Calculated properties

According to PET-MAD-S 1.6 (machine-learned potential), CsCaHCl2 in P4/mmm has a mean atomic volume of 28 Å^3/atom.

According to GGA-PBEsol, Nb2Mo7W5 in Pm has a mean atomic volume of 16 Å^3/atom.

According to MACE-MPA-0 (machine-learned potential), Ba2Nb2O7 in C2/m has a mean atomic volume of 21 Å^3/atom.

According to PET-OMAD-S (machine-learned potential), LaScZn2 in P4/mmm has a mean atomic volume of 21 Å^3/atom.

According to r²SCAN, 4H-germanium has a mean atomic volume of 23 Å^3/atom. Measurements on Ge (Fd-3m) find a volume of 22.64 Å³/atom (298 K, diffraction).

At the SevenNet-0 (machine-learned potential) level, LaZn2In in Pmma shows a mean atomic volume of 23 Å^3/atom.

According to SCAN+rVV10, 9R-barium germanate in R-3m has a mean atomic volume of 13 Å^3/atom.

According to HSE, SrAgSbSe3 in P2_1/m has a mean atomic volume of 27 Å^3/atom.

At the PET-OMAD-S (machine-learned potential) level, Pb2CdS3 in Cmcm shows a mean atomic volume of 24 Å^3/atom.

At the rev-vdW-DF2 level, tellurium disulfide in C2 (remark: doubtful: it relaxed to a cell whose proportions differ from the given one's by over 8%) shows a mean atomic volume of 26 Å^3/atom.

According to HSE, tantalum digermanide in Fmmm has a mean atomic volume of 16 Å^3/atom. In the lab, TaGe2 (P6222) shows a volume of 15.79 Å³/atom (diffraction).

According to SOGGA, Mn2Al in Fmmm has a mean atomic volume of 11 Å^3/atom.

At the r²SCAN level, Mg6ZnGa2 in P-62m shows a mean atomic volume of 19 Å^3/atom.

At the PET-OMat-S (machine-learned potential) level, Ni6Co2CuIn6 in R-3 shows a mean atomic volume of 16 Å^3/atom.

According to GGA-PBEsol, Y2Zn8InGa in Immm has a mean atomic volume of 17 Å^3/atom.

According to r2SCAN+D4, Rb2TeO2F4 in I4/m has a mean atomic volume of 19 Å^3/atom.

At the r2SCAN+SOC level, PdAu2Al6 in Immm shows a mean atomic volume of 18 Å^3/atom.

At the GGA-PBEsol level, Cd2SnSiP4 in Ama2 shows a mean atomic volume of 23 Å^3/atom.

At the HSE level, Ti2WAl9 in Fmmm shows a mean atomic volume of 15 Å^3/atom.

According to MACE-MPA-0 (machine-learned potential), CaCo2Sn2 in I4/mmm has a mean atomic volume of 20 Å^3/atom.

At the SevenNet-0 (machine-learned potential) level, Sr2CaTcO6 in I4/m shows a mean atomic volume of 14 Å^3/atom.

At the PET-OMat-S+D3(BJ) (machine-learned potential) level, Ag2TeI6 in R-3 shows a mean atomic volume of 34 Å^3/atom.

At the EAM (force field) level, Co2PdNi in P-6m2 shows a mean atomic volume of 12 Å^3/atom.

According to r²SCAN, Ir3Co4 in Imm2 (remark: not the ground state; doubtful) has a mean atomic volume of 12 Å^3/atom.